DFT results

At the DFT (r2SCAN) level, SiAs [I4mm] (on the lattice of GeAs) shows a min. optical phonon freq. at Γ (imag. as negative) of 170.0 1/cm, a phonon-limited in-plane resistivity ρ_ab at room temperature of 8.571 μΩ cm, a phonon contribution to the c-axis resistivity at room temperature of 69.04 μΩ cm, a λ of 0.536 and an electronic MFP λ_e (T = 300 K) of 10.49 nm.
According to HSE06+D3(BJ), TaB2F8 [C2/m] has a min. optical phonon freq. at Γ (imag. as negative) of 56.72 1/cm.
According to MACE-MPA-0 (machine-learned potential), ZrTiAs [I4/mmm] (at 10 GPa) has a min. optical phonon freq. at Γ (imag. as negative) of 125.3 1/cm.
According to DFT-PBEsol, Cd2Zn4S3Te3 [P3m1] has a min. optical phonon freq. at Γ (imag. as negative) of 20.17 1/cm, an average lattice thermal conductivity at room temperature of 2.863 W/(m·K), a lattice thermal conductivity perpendicular to the c axis at room temperature of 3.446 W/(m·K) and an orientation-averaged phonon thermal conductivity at room temperature for isotopically pure material of 2.916 W/(m·K).
At the rVV10 level, CaMgPCl [R-3m] shows a min. optical phonon freq. at Γ (imag. as negative) of 73.71 1/cm.
According to DFT-PBEsol, Al3BP3As [Pmm2] has a min. optical phonon freq. at Γ (imag. as negative) of 85.77 1/cm.
At the DFT-PBEsol level, GaAl3As3Sb [Cm] (-1.5% biaxial strain in the (100) plane) shows a min. optical phonon freq. at Γ (imag. as negative) of 51.30 1/cm.
At the PET-OMat-S (machine-learned potential) level, Lu2S2Te [P-3m1] shows a min. optical phonon freq. at Γ (imag. as negative) of 65.59 1/cm, an average lattice thermal conductivity at room temperature of 1.616 W/(m·K), a lattice thermal conductivity perpendicular to the c axis at room temperature of 1.568 W/(m·K), a κ_L,c(300 K) of 1.713 W/(m·K) and an orientation-averaged phonon thermal conductivity at room temperature for isotopically pure material of 1.624 W/(m·K).
When BaO (Fm-3m) is measured, the thermal conductivity is 2.3 W/(m K) (300 K). According to DFT-PBEsol, BaO [P6_3/m] has a min. optical phonon freq. at Γ (imag. as negative) of 37.60 1/cm, an average lattice thermal conductivity at room temperature of 2.687 W/(m·K), a lattice thermal conductivity perpendicular to the c axis at room temperature of 1.668 W/(m·K), a κ_L,c(300 K) of 4.726 W/(m·K) and an orientation-averaged phonon thermal conductivity at room temperature for isotopically pure material of 2.693 W/(m·K).
At the DFT (r2SCAN) level, MoFe3Si2 [P4/mmm] (+1.6% uniaxial strain along [001]) shows a min. optical phonon freq. at Γ (imag. as negative) of 144.9 1/cm.
At the DFT (r2SCAN) level, Zr4Ru [I4/m] shows a min. optical phonon freq. at Γ (imag. as negative) of 77.70 1/cm.
At the DFT-PBEsol level, Sr2AuBiO6 [C2/m] (+1.6% biaxial strain in the (010) plane) shows a min. optical phonon freq. at Γ (imag. as negative) of 75.03 1/cm, a mean clamped-ion dielectric constant of 5.511 and a polarization-averaged long-wavelength refractive index of 2.348.
According to DFT (r2SCAN), CdZn5Te6 [Pmm2] has a min. optical phonon freq. at Γ (imag. as negative) of 34.30 1/cm, an average lattice thermal conductivity at room temperature of 8.310 W/(m·K) and an orientation-averaged phonon thermal conductivity at room temperature for isotopically pure material of 8.525 W/(m·K).
According to SOGGA, ZrAgAl [P-6m2] (+1.5% uniaxial strain along [0001], other dimensions held) has a min. optical phonon freq. at Γ (imag. as negative) of 107.5 1/cm.
At the DFT (r2SCAN) level, NaGaO2 [I-42d] (-1% biaxial strain in the (100) plane) shows a min. optical phonon freq. at Γ (imag. as negative) of 147.6 1/cm, a mean clamped-ion dielectric constant of 2.952 and a polarization-averaged long-wavelength refractive index of 1.718.
At the DFT-PBEsol level, TaNb5As2P4 [Imm2] (-2% biaxial strain in the (001) plane) shows a min. optical phonon freq. at Γ (imag. as negative) of 60.36 1/cm.
At the MACE-MPA-0+D3(BJ) (machine-learned potential) level, Al4Te4BrClI2 [P1] shows a min. optical phonon freq. at Γ (imag. as negative) of 27.40 1/cm.
According to DFT (r2SCAN), KNaO6At2 [R3] has a min. optical phonon freq. at Γ (imag. as negative) of 79.18 1/cm, a mean clamped-ion dielectric constant of 4.840, a polarization-averaged long-wavelength refractive index of 2.200 and a double refraction (n_e − n_o) of -0.084.
According to SG4, Pt2Si [P-62m] has a min. optical phonon freq. at Γ (imag. as negative) of 49.36 1/cm.
According to PET-OMAD-S+D3(BJ) (machine-learned potential), Zn5Se4Te [I-4m2] has a min. optical phonon freq. at Γ (imag. as negative) of 43.57 1/cm.
At the DFT-PBEsol level, ScIrGa [P-6m2] shows a min. optical phonon freq. at Γ (imag. as negative) of 93.26 1/cm.
At the PET-OMAD-S (machine-learned potential) level, MgPt5 [Cmmm] (+1.5% uniaxial strain along [100], other dimensions held) shows a min. optical phonon freq. at Γ (imag. as negative) of 86.45 1/cm.
At the hybrid DFT (HSE06) level, In3GaN3Sb [Pmm2] shows a min. optical phonon freq. at Γ (imag. as negative) of 39.78 1/cm.
According to PET-OMAD-S (machine-learned potential), Cu2InAlS4 [I-42m] (on the lattice of Cu2GaAlS4) has a min. optical phonon freq. at Γ (imag. as negative) of 55.52 1/cm.
At the DFT-PBEsol level, Ga4AlN4As [I-4m2] shows a min. optical phonon freq. at Γ (imag. as negative) of 68.78 1/cm.
At the DFT-PBEsol level, LaAuGa6 [P4/mmm] (+2% biaxial strain in the (100) plane) shows a min. optical phonon freq. at Γ (imag. as negative) of 45.44 1/cm.
At the hybrid DFT (HSE06) level, MgBe5S2Te4 [P3m1] shows a min. optical phonon freq. at Γ (imag. as negative) of 32.42 1/cm.
According to hybrid DFT (HSE06), SrMg2Bi2 [P-3m1] has a min. optical phonon freq. at Γ (imag. as negative) of 55.49 1/cm.
According to DFT (r2SCAN), VRu2 [Immm] (-1.6% biaxial strain in the (100) plane) has a min. optical phonon freq. at Γ (imag. as negative) of 88.73 1/cm.
At the PET-OMat-S (machine-learned potential) level, BaSrAg4 [Immm] (on the lattice of BaSrCu4) shows a min. optical phonon freq. at Γ (imag. as negative) of -28.85 1/cm.
At the hybrid DFT (HSE06) level, SrMoF6 [R-3] shows a min. optical phonon freq. at Γ (imag. as negative) of 23.85 1/cm.
At the hybrid DFT (HSE06) level, CoSn2 [Fm-3m] (+1% biaxial strain in the (001) plane, other dimensions held) shows a min. optical phonon freq. at Γ (imag. as negative) of 137.1 1/cm.